DFT results

cubic yttrium(III) oxide, oxygen monovacancy (V_{O}), spin state with total moment 1 μB for defect charge +1 and 0 μB for defect charge 0
functional: HISS
remark: such barriers missed their lab check, and real ones can be far lower
classical activation energy for electron capture at charge +1, from the CC diagram: 0.22 eV
electron capture barrier from Marcus theory (initial charge state +1): 0.19 eV

added hydrogen atom in amorphous TiN, mean across simulation boxes, uncorrected for zero-point motion
functional: RPBE on rescaled r2SCAN geometries
remark: not checked against measurements; for H in metallic glasses such barriers are mostly above the measured ones; a learned potential made the glass
overall activation barrier per atom for permeation from H2 in the gas phase: 1.40 eV
diffusion activation energy: 1.87 eV

ordered Hf0.5Zr0.5O2 (Cmmm, #65), substitutional yttrium on the zirconium site (Y_{Zr})
functional: r2SCAN
shortest Y–O separation, defect charge 0: 2.18 Å
yttrium displacement from the lattice site in the 0 charge state: 0.11 Å

sapphire (aluminium oxide), substitutional phosphorus on the aluminum site (P_{Al}), spin state with total moment 1 μB for defect charge +1 and 0 μB for defect charge 0
functional: HISS
remark: one charge is never the lowest (negative U); such values missed their lab check
vertical transition energy for radiative electron capture, initial charge state +1: 2.39 eV
E_opt (vertical), electron photoionization to the conduction band from charge 0: 6.20 eV
vertical transition energy for radiative hole capture, initial charge state 0: 3.25 eV
E_opt (vertical), hole photoionization to the valence band from charge +1: 7.05 eV

adatom of H on free-standing monolayer MoS2 (2H) under 2% biaxial compression
functional: dielectric-dependent range-separated hybrid r2SCAN
highest thermodynamically stable charge state: 1 e
lowest accessible stable charge state q: -1 e

glassy Si3N4, reaction Si-N + HCl → Si-Cl + H-N of one molecule with one Si-N bond, one bond chosen for a low-lying TS, d(Si–N) = 1.77 Å, ∠Si–N–Si = 108° and 123° from this bond, 4 N on the attacked Si, 3 Si on the leaving N
functional: PBE0-D3(BJ) on r2SCAN+rVV10 geometries
remark: a learned potential made the glass; the molecule splits at another bond first; the attacked bond doesn't fully break
calculated Γ–Γ gap of the periodic cell in the product configuration: 4.62 eV

rutile germanium oxide (P42/mnm, #136), isotropic average
functional: PBEsol (partly with r2SCAN force constants) + Boltzmann transport (3- and 4-phonon and isotope scattering)
remark: not checked against measurements
phonon thermal conductivity at 200 K: 79.3 W/mK
phonon thermal conductivity at 300 K: 44.9 W/mK
phonon thermal conductivity at 400 K: 31.3 W/mK
phonon thermal conductivity at 600 K: 19.5 W/mK
expt.: GeO2 (P42/mnm): thermal conductivity 52.9 W/(m K) (film, 1100 nm, along c, 300 K, time-domain thermoreflectance)

gaseous Hf(EtCp)⁺, singlet, cation of: (ethylcyclopentadienyl)hafnium
functional: r2SCAN-D4//ωB97X-D3(BJ)
remark: a ground state's spin is unsure
ΔE_elec(triplet − singlet): -0.08 eV

wurtzite ZnO (P63mc), Ga on Zn's site, charge +1, atom: O with 1 Ga at 1.87 Å and 3 Zn at 2.03 to 2.04 Å, 1.9 Å from the defect
functional: r2SCAN
ground-state partial charge on oxygen from Bader analysis: -1.29 e
Δq_Bader(O) relative to the pristine bulk: -0.02 e

gas-phase dissociative electron attachment e⁻ + ZrCl2(OiPr) → ZrCl(OiPr)⁻ + Cl
functional: B2GP-PLYP-D3(BJ)//ωB97X-D3(BJ)
remark: not checked against measurements
0 K thermochemical limit for the reaction: 4.38 eV

amorphous Ga-Zn oxide (Ga:Zn = 2:1), O atom (bonded to 1 Ga and 2 Zn; 3.91 Å from the defect) at interstitial H (charge -1; as H on metal; nearest metals Zn at 1.6 Å, Zn at 1.7 Å, Zn at 2.4 Å, Zn at 2.8 Å and Ga at 3.5 Å)
functional: r2SCAN
remark: such values missed their lab check; a learned potential made the glass; usually not the lowest form at this charge; includes a lasting rearrangement of the glass
C_Q(¹⁷O): -3.62 MHz
asymmetry parameter of the nuclear quadrupole interaction: 0.73

Ge_Zr defect 4.3 Å beneath the Si-terminated (021) surface of ZrSi2, axes c < a < b
functional: rev-vdW-DF2
remark: this method missed its lab check on pure metals; reference state: metastable, as a structure with a displaced host atom lies lower
segregation energy relative to the equivalent site 4.6 Å below the surface (negative if this site is favored): 0.12 eV

non-crystalline In-Zn oxide of metal composition In:Zn = 1:5, O atom (bonded to 4 Zn at 1.95 to 2.33 Å), sample 2, generated by quenching, no defect introduced
functional: HSE06 on r2SCAN geometries
remark: such values missed their lab check; a learned potential made the glass
C_Q(¹⁷O): 3.09 MHz

anatase titania, yttrium–hydrogen complex (Y_{Ti}–H_{i}), energetically preferred configuration in each charge state
functional: HSE06
remark: not checked against measurements
ΔEf (q = 0) at a hydrostatic volume change ΔV/V0 = -1.5%: 321 meV
ΔEf (q = 0) at a hydrostatic volume change ΔV/V0 = +1.5%: -319 meV
ΔE_form (-2% biaxial strain, (001) plane, q = 0): 445 meV
ΔE_form (+2% biaxial strain, (001) plane, q = 0): -429 meV
E_form(ε = -1%) − E_form(ε = 0), uniaxial σ ∥ [100], q = 0, lowest-energy orientation: 49 meV
E_form(ε = +1%) − E_form(ε = 0), uniaxial σ ∥ [100], q = 0, lowest-energy orientation: -128 meV

tungsten substituting for gallium near the interface of amorphous Al2O3 on amorphous InGaZnO4, in the amorphous InGaZnO4, 6.7 Å away from interface 1
functional: HISS
remark: one site in one model; shallow levels aren't counted; includes a wider rearrangement of the stack
charge state stable throughout the band gap of amorphous InGaZnO4: 3 e

cubic boron nitride, vacancy–vacancy complex (V_{B}–V_{N}), charge +2, spin 1, about C3v symmetry, nucleus: B with 4 N at 1.52 to 1.58 Å, 1.52 Å from the atom with the most spin, mean of 6 alike
functional: DD-PBE0 on HSE06 geometries
a_iso(¹¹B): -7.23 MHz
dipolar hyperfine coupling T of ¹¹B (A∥ = a_iso + 2T): 1.49 MHz
net unpaired spin inside the atomic Voronoi polyhedron: -0.001 electrons

loss of one I atom from adsorbed SiBrI2 to the surface, forming SiBrI* and I*, on Si-terminated TaSi2(10-12)
functional: rev-vdW-DF2
remark: not checked against measurements; the surface itself rearranges
reaction energy at infinite separation of the adsorbed species: -0.43 eV

gas-phase dissociative electron attachment e⁻ + EtOH → CH2CH2OH⁻ + H, parent molecule: ethanol
functional: CCSD(T)//ωB97X-D3(BJ)
remark: not checked against measurements
0 K thermochemical limit for the reaction: 3.67 eV

non-crystalline In2O3, O atom (bonded to 4 In at 2.07 to 2.25 Å), sample 2, generated by quenching, no defect introduced
functional: HSE06 on r2SCAN geometries
remark: such values missed their lab check; a learned potential made the glass
C_Q(¹⁷O): 3.16 MHz

GeSi3 (P-4m2), Mo on Si's site, an ordered alloy, on the 1c site with 4 Si neighbours at a mean 2.36 Å
functional: r2SCAN with HSE06 band edges
remark: a charge may not be stable; this method missed its lab check
maximum stable charge state, q_max: 0.00 e
lower end of the stable charge-state range: -1 e

CoCl(H2O)5⁺ (aq), geometry: octahedral, multiplicity: 4
functional: ωB97M-V/SMD//B3LYP-D4 with 12 explicit outer waters
total charge on the outer waters from IAO population analysis: 0.33 e

NiAs-type ScTe (P63/mmc), r2SCAN structure
functional: PBEsol + Boltzmann transport with a constant relaxation time
remark: the same calculation in r2SCAN missed its lab check on Hall coefficients for a constant mean free path; without dispersion, so weakly bound layers or chains may lie too far apart; so anisotropic that a polycrystal's value can lie far from the mean
ordinary low-field Hall coefficient RH for B ∥ a at 295 K (negative for electrons): -1.27 ×10⁻¹⁰ m³/C
low-field ordinary Hall coefficient RH at 295 K for B ∥ c: 8.17 ×10⁻¹⁰ m³/C
direction-averaged ordinary low-field Hall coefficient RH at 295 K (negative for electrons): 1.88 ×10⁻¹⁰ m³/C

wurtzite gallium(III) nitride, nitrogen on the gallium site (N_{Ga}), charge +1, spin 1/2, about C3v symmetry, nucleus: Ga with 4 N at 1.91 to 2.04 Å, 2.91 Å from the atom with the most spin, mean of 3 alike
functional: HSE06
remark: the isotropic part lacks core polarization
⁶⁹Ga isotropic hyperfine coupling: 60.8 MHz
⁶⁹Ga anisotropic hyperfine parameter b (A∥ = a + 2b): 8.52 MHz

AlN(10-10) with 1 ML NH2 atop surface Al and 1 ML H atop surface N (one per site), band of the Mo-Cl stretch of Cl bonded to Mo (one mode per cell) at the reacting site after the step N-H* + MoO2Cl2 → N-MoO2Cl* + HCl, lateral cell size 0.9 nm²
functional: r2SCAN+rVV10
remark: the product may have lower forms
mean bond distance of the stretching bonds: 2.382 Å
Cartesian interatomic force constant along the bond: 6.9 eV/Å²